{"formula": "YScO2S", "sg": "P4mm", "xc": "r²SCAN", "remark": "without LO-TO splitting", "top optical phonon [cm⁻¹]": 572}
{"formula": "Ba₅LaO₆", "sg": "C2/m", "xc": "r²SCAN", "remark": "without LO-TO splitting", "top optical phonon [cm⁻¹]": 370}
{"formula": "AuTaF₆", "sg": "R3̄", "xc": "r²SCAN", "remark": "has imaginary modes; without LO-TO splitting", "top optical phonon [cm⁻¹]": 681}
{"formula": "rhombohedral bismuth(III) selenide", "sg": "R3̄m", "measured": "highest zone-centre phonon = 174.5 cm⁻¹ (single crystal, Raman scattering)", "xc": "r2SCAN+rVV10", "remark": "without LO-TO splitting", "top optical phonon [cm⁻¹]": 183}
{"formula": "Li₄Al₃Ge₃O₁₂I", "sg": "P4̄3n", "xc": "r²SCAN", "remark": "without LO-TO splitting", "top optical phonon [cm⁻¹]": 919}
{"formula": "YI₃ (yttrium(III) iodide)", "sg": "R3̄", "xc": "r2SCAN+rVV10", "remark": "without LO-TO splitting", "top optical phonon [cm⁻¹]": 192}
{"formula": "Sr2ZnMoO6", "sg": "Fm-3m", "xc": "r²SCAN", "remark": "has imaginary modes; without LO-TO splitting", "top optical phonon [cm⁻¹]": 841}
{"formula": "Bi₂W₃O₁₀(TeO₃)₂", "sg": "C2/c", "xc": "r²SCAN", "remark": "without LO-TO splitting", "top optical phonon [cm⁻¹]": 968}
{"formula": "ScFeSi", "sg": "Pnma", "xc": "r²SCAN", "remark": "without LO-TO splitting", "top optical phonon [cm⁻¹]": 384}
{"formula": "β-TiBr3", "sg": "P63/mcm", "xc": "r2SCAN+U+rVV10", "remark": "without LO-TO splitting", "top optical phonon [cm⁻¹]": 291}
{"formula": "Gd₂O₂Se (gadolinium oxyselenide)", "sg": "P3̄m1", "xc": "r²SCAN", "remark": "without LO-TO splitting", "top optical phonon [cm⁻¹]": 440}
{"formula": "BaZn₂Sb₂", "sg": "Pnma", "xc": "r2SCAN+rVV10", "remark": "without LO-TO splitting", "top optical phonon [cm⁻¹]": 200}